Simulation summary

DFT-LDA gives monoclinic ZrHfN₂ in C2/m, no. 12 a near-Fermi-level density of states (DOS, window half-width ≈ 0.4 eV) of 0.313 states/eV per atom. DFT (PBE) gives orthorhombic Co₃RuSi₈ in Cmmm, no. 65 (-2.25% biaxial strain in the (001) plane) a near-Fermi-level density of states (DOS, window half-width ≈ 0.4 eV) of 0.381 states/eV per atom. Experimentally, Sc (P63/mmc) has a shear modulus of 29 GPa (polycrystal, 296 K), a Young's modulus of 79 GPa, a C11 of 98.6 GPa (single crystal, 300 K), a C12 of 45.7 GPa (α, close-packed hexagonal, single crystal, 300 K) and a C13 of 29.4 GPa (single crystal). DFT (PBEsol) predicts that hcp Sc in P6₃/mmc, no. 194 has a near-Fermi-level density of states (DOS, window half-width ≈ 0.4 eV) of 1.699 states/eV per atom, a Hill shear modulus of 34.44 GPa, a Young's modulus (Voigt–Reuss–Hill average) of 86.10 GPa, an elastic modulus C11 of 107.1 GPa, an elastic modulus C12 of 38.97 GPa and an elastic modulus C13 of 29.74 GPa. DFT (r2SCAN) gives rhombohedral Ca₂Si₃C in R32, no. 155 a near-Fermi-level density of states (DOS, window half-width ≈ 0.4 eV) of 0.246 states/eV per atom. DFT (PBE) predicts that Nb3MoS8 in Cm (-2.4% biaxial strain in the (100) plane) has a near-Fermi-level density of states (DOS, window half-width ≈ 0.4 eV) of 0.502 states/eV per atom. DFT (PBE) gives La4Ga2N5 in C2/m a near-Fermi-level density of states (DOS, window half-width ≈ 0.4 eV) of 0.128 states/eV per atom. RPBE gives monoclinic NbHfO₄ in P2₁/m, no. 11 a near-Fermi-level density of states (DOS, window half-width ≈ 0.4 eV) of 0.354 states/eV per atom. r2SCAN+D3(BJ) predicts that trigonal Al₃N₂P in P3m1, no. 156 has a near-Fermi-level density of states (DOS, window half-width ≈ 0.4 eV) of 0.043 states/eV per atom. DFT (PBE) gives tetragonal V₄TiSi₃ in I4/mcm, no. 140 (+1.5% biaxial strain in the (001) plane) (remark: doubtful: the average over energy may be far from the value at the Fermi level itself, and can even change the other way) a near-Fermi-level density of states (DOS, window half-width ≈ 0.4 eV) of 0.845 states/eV per atom. SCAN gives rhombohedral NiCoSi₄ in R3̄m, no. 166 a near-Fermi-level density of states (DOS, window half-width ≈ 0.4 eV) of 0.183 states/eV per atom. DFT (PBEsol) predicts that trigonal Ta₅ZrC₆ in P3̄m1, no. 164 (-1% uniaxial strain along [11-20]) has a near-Fermi-level density of states (DOS, window half-width ≈ 0.4 eV) of 0.295 states/eV per atom, an E_strain of 1.816 meV/atom and an applied uniaxial stress (σ > 0 for tension) of -5.155 GPa. DFT-LDA predicts that orthorhombic Ni₅Pt₄Fe₂Mn in Pmm2, no. 25 has a near-Fermi-level density of states (DOS, window half-width ≈ 0.4 eV) of 1.018 states/eV per atom, a near-EF spin polarization of -23.05 % and a largest atomic spin magnetic moment of 3.108 μB.